First-principles data

orthorhombic FrLiCdTeSe (C222_1, no. 20) by r²SCAN (remark: doubtful: two programs disagree under PBEsol; without LO-TO splitting) → highest Γ-point phonon frequency 307 cm-1
EuTi2Ir2 (I4/mmm), on the lattice of CaTi2Ir2 by GGA-PBEsol → magnetization M 1.43 μB/atom
NbNi (Cmcm) by MACE-MPA-0 (machine-learned potential) → average volume per atom 14.7 Å³ per atom
tetragonal ZrGeSb (P4/nmm, no. 129), +1% [001] uniaxial strain by GGA-PBEsol → frequency of the lowest Γ-point optical mode (negative values denote imaginary frequencies) 99.88 cm-1
cubic Ba2LaAsO6 (Fm-3m, no. 225) by PET-OMat-S (machine-learned potential) → average volume per atom 15.3 Å³ per atom
trigonal Sn3PtS3Se5 (P3m1, no. 156) by r²SCAN+rVV10 → hole effective mass (harmonic mean over directions) 1.158 m₀
rhombohedral In4BSb5 (R3m, no. 160) by HSE → electronic DOS in a window of about ±0.2 eV centered on the Fermi energy 0.048 states/eV per atom
rhombohedral AgSiP (R3m, no. 160) by r²SCAN → formation energy from the elements -0.07 eV/atom
HfTiNi6 (Cmmm) by vdW-DF → formation energy from the elements -0.43 eV/atom
Nb3In (Cmcm) by GGA-PBEsol → electronic DOS in a window of about ±0.2 eV centered on the Fermi energy 0.704 states/eV per atom, energy relative to the P4/mmm phase 16.89 meV atom⁻¹
tetragonal ScZnAg2 (P4mm, no. 99) by SevenNet-0 (machine-learned potential) → average volume per atom 18.3 Å³ per atom
tetragonal NaAlSnSe4 (I-4, no. 82) by r²SCAN → ε(0) 7.9
CoNiAgIr (Pmm2), on the lattice of CoNiAgCu by r²SCAN → electronic DOS in a window of about ±0.2 eV centered on the Fermi energy 0.948 states/eV per atom, mean carrier speed at the Fermi energy 3.227 10⁵ m/s, spin polarisation of the electronic states near the Fermi level -50.59 %, max. atomic spin moment m_s 2.078 μ_B
HgTe (P42/mnm), +1.5% biaxial strain in the (001) plane, other dimensions held by GGA-PBEsol (remark: without LO-TO splitting) → highest Γ-point phonon frequency 131 cm-1; vs measured: HgTe (zinc blende, F-43m): highest zone-centre phonon 116 cm⁻¹ (film, 1.5 K, resonant Raman scattering)
orthorhombic ordered Na2AgBr2.5Cl0.5 (Cmmm, no. 65) by r²SCAN → hole effective mass (harmonic mean over directions) 0.866 m₀, highest Gamma-point phonon wavenumber of the calculated cell 189.9 cm-1, energy relative to the composition-weighted average of Na2AgCl3 and Na2AgBr3 in their I4/mmm forms 9.102 meV atom⁻¹
Cd5ZnS4Se2 (Cm) by PET-OMat-S (machine-learned potential) → formation energy from the elements -0.65 eV/atom
Ti2V3C4 (C2/m), at 8 GPa by HSE → electronic DOS in a window of about ±0.2 eV centered on the Fermi energy 0.290 states/eV per atom
Ba2Al3InSe4Te4 (Pm) by r²SCAN → ε(0) 10.1
monoclinic silicon carbide (C2/m, no. 12), under uniaxial strain of -3.6% in the [100] direction, other dimensions fixed by HSE → calculated direct band gap 1.347 eV, elastic strain energy 21.16 meV atom⁻¹, uniaxial stress (tension positive) -17.93 GPa; vs measured: unstrained SiC (3C, F-43m): smallest direct gap 6.0 eV (298 K)
orthorhombic Cu2ZnGeSe2Te2 (Fmm2, no. 42) by r²SCAN → electronic DOS in a window of about ±0.2 eV centered on the Fermi energy 0.075 states/eV per atom
rhombohedral ZnAlBiTe (R3m, no. 160) by rSCAN (remark: doubtful: it includes the strain energy of another functional's geometry) → formation energy from the elements -0.27 eV/atom
orthorhombic cobalt monosilicide (Immm, no. 71), +3.38% shear, axes [010] and [001] by GFN1-xTB (tight binding) (remark: without LO-TO splitting) → highest Γ-point phonon frequency 489 cm-1; vs measured: unstrained CoSi (P213): highest zone-centre phonon 420 cm⁻¹ (single crystal, infrared reflectivity)
tetragonal ordered Ga0.5Al0.5N (P4/nmm, no. 129), P = 8 GPa by PET-OMat-S (machine-learned potential) → average volume per atom 8.8 Å³ per atom
tetragonal MoInO4 (I4_1md, no. 109) by PET-OMat-S (machine-learned potential) → G_H 68.20 GPa, Young's modulus (Voigt–Reuss–Hill average) 181.1 GPa, second-order elastic constant C11 344.3 GPa, second-order elastic constant C12 32.58 GPa, second-order elastic constant C13 128.4 GPa, second-order elastic constant C33 314.1 GPa
monoclinic magnesium metagermanate (C2/m, no. 12) by r²SCAN → formation energy from the elements -2.34 eV/atom; vs measured: MgGeO3 (phase not stated): formation enthalpy -1208.3 kJ/mol, or -2.5046 eV/atom (298 K)
trigonal Cs6OTe2 (P-3m1, no. 164) by GGA-PBEsol → ε(0) 11.9
tetragonal Mg2Zr2Au2AgZn (P-4m2, no. 115) by r²SCAN → crystallographic density D_x 9.001 g/cm^3, nearest-neighbor distance averaged over all atoms 2.864 angstrom, unit-cell parameter a 4.700 angstrom, unit-cell parameter c 6.666 angstrom, average nearest-neighbor distance at the 8-coordinate Zr site 2.881 angstrom
rhombohedral ordered In0.6Al0.4P0.2Sb0.8 (R3m, no. 160) by GGA-PBEsol (remark: without LO-TO splitting) → highest Γ-point phonon frequency 409 cm-1
tetragonal SrNiSi (P4/nmm, no. 129) by GGA-PBEsol → K_0 30 GPa
rhombohedral B2PSb (R3m, no. 160), P = 8 GPa by GGA-PBEsol → frequency of the lowest Γ-point optical mode (negative values denote imaginary frequencies) 140.7 cm-1, lattice thermal conductivity (κ_xx + κ_yy + κ_zz)/3 at 300 K 208.3 W/(m K), 300 K lattice thermal conductivity (LTC) transverse to the c axis 229.1 W/(m K), c-axis phonon thermal conductivity κ_ph at T = 300 K 166.7 W/(m K), Tr(κ_L)/3 at 300 K with zero isotopic mass variance 265.2 W/(m K)
tetragonal VAu (P4/nmm, no. 129) by MACE-MPA-0 (machine-learned potential) → K_0 147 GPa
YPt2Zn (I4/mmm) by r²SCAN+SOC → electronic DOS in a window of about ±0.2 eV centered on the Fermi energy 0.339 states/eV per atom, mean carrier speed at the Fermi energy 6.652 10⁵ m/s